BrIK6O2 in P4/mmm
functional: PBE+D3(BJ)
cell volume per atom: 28.6 Å3/atom

BaO6SnSrZr in F-43m, biaxially strained by +1.2% in the (001) plane
functional: rigid-ion Morse (force field)
cell volume per atom: 14.4 Å3/atom

Al6GaN8Sc in C2/m, biaxially strained by -1.5% in the (100) plane
functional: PET-OMat-S (machine-learned potential)
cell volume per atom: 8.9 Å3/atom

Ba2ZrTiO6 in P4mm
functional: DFT (PBE)
cell volume per atom: 14.2 Å3/atom

MgZn2O3 in Cm, Cm order with 50% unlike pairs
functional: DFT (LDA)
cell volume per atom: 11.4 Å3/atom

HfSiO4 in Fmmm, +2.4% biaxial strain in the (100) plane
functional: DFT (PBEsol)
cell volume per atom: 24.0 Å3/atom
expt.: unstrained HfSiO4 (I41/amd): volume = 10.73 Å³/atom (diffraction)

ordered Si0.5Ge0.25Sn0.25 in P-4m2, under uniaxial strain of +1.6% in the [110] direction
functional: DFT (PBE)
cell volume per atom: 25.0 Å3/atom

AlIn2N3 in P3m1, biaxially strained by +1% in the (0001) plane
functional: MACE-MPA-0+D3(BJ) (machine-learned potential)
cell volume per atom: 14.1 Å3/atom

InN, biaxially strained by -2.25% in the (0001) plane
functional: DFT (PBEsol)
cell volume per atom: 15.0 Å3/atom
expt.: unstrained InN (P63mc): volume = 15.39 Å³/atom (diffraction)

Cr2Te3 in R-3
functional: MACE-MPA-0 (machine-learned potential)
cell volume per atom: 25.7 Å3/atom
expt.: Cr2Te3 (P-31c): volume = 24.27 Å³/atom (diffraction)

B2FePd in Amm2
functional: PET-OMat-S (machine-learned potential)
cell volume per atom: 9.3 Å3/atom

MgZnO2 in Pmn21, at 10 GPa
functional: AM05
cell volume per atom: 11.2 Å3/atom

ordered MgS0.375Se0.625 in R3m
functional: DFT (LDA)
cell volume per atom: 24.5 Å3/atom

InSe in P63/mmc
functional: DFT (PBEsol)
cell volume per atom: 24.7 Å3/atom

Cr2Te4V in C2/m, biaxially strained by -3% in the (001) plane
functional: MACE-MPA-0 (machine-learned potential)
cell volume per atom: 23.4 Å3/atom

TlGaTi2S6 in Pmm2, +0.8% biaxial strain in the (001) plane
functional: DFT (LDA)
cell volume per atom: 21.8 Å3/atom

B2MnNb2 in P4/mbm
functional: MACE-MPA-0 (machine-learned potential)
cell volume per atom: 11.4 Å3/atom

S5SeSn4Te2 in Cm, biaxially strained by +1.5% in the (010) plane
functional: PET-OMAD-S (machine-learned potential)
cell volume per atom: 25.9 Å3/atom

AuLa2Zn in P4/mmm
functional: BLYP
cell volume per atom: 28.0 Å3/atom

GeHfSi3Ti3 in Pm, biaxially strained by -0.8% in the (010) plane
functional: PET-OMAD-S (machine-learned potential)
cell volume per atom: 15.2 Å3/atom

HfKLaO6Pb in F-43m
functional: DFT (PBEsol)
cell volume per atom: 14.3 Å3/atom

MgTe in Fm-3m, under uniaxial strain of -2% in the [111] direction
functional: r2SCAN+D3(BJ)+SOC
cell volume per atom: 25.5 Å3/atom
expt.: unstrained MgTe (P63mc): volume = 33.00 Å³/atom (diffraction)

Cu2NiO3 in P42/mmc, under uniaxial strain of +2.4% in the [110] direction
functional: PET-MAD-S 1.6 (machine-learned potential)
cell volume per atom: 10.3 Å3/atom

MnS6Sr2Ti in Fm-3m
functional: DFT (LDA)
cell volume per atom: 19.3 Å3/atom